r²SCAN predicts that the (110) facet of neptunium tetrachloride (NpCl$_4$) (I4$_1$/amd, no. 141) (11.6 Å film) (remark: doubtful: the cell isn't fully relaxed) has a calculated bandgap of 0.12 eV.
PET-OMat-S (machine-learned potential) gives a neutral vacancy on the Ga sublattice (VGa) (next to 2 P and 2 Sb) in Ga$_2$Al$_2$P$_3$Sb (Amm2, no. 38) (32-atom cell, from the pure elements) a formation energy E$_f$ of 2.00 eV.
HSE predicts that ordered Sc$_2$Te$_{0.5}$Se$_{0.5}$ (Cmcm, no. 63) has a density of states N(E) averaged over approximately E$_F$ ± 0.4 eV of 0.637 states/eV per atom and an E$_{mix}$ (ref. Sc$_2$Te and Sc$_2$Se, both I4/mmm) of 23.91 meV atom⁻¹.
HSE gives magnesium peroxide (MgO$_2$) (Pa-3, no. 205) a unit-cell edge length a of 4.834 Å. In the lab, MgO2 (Pa-3) shows a = 4.839 Å (nanostructure, powder XRD matched to a JCPDF card).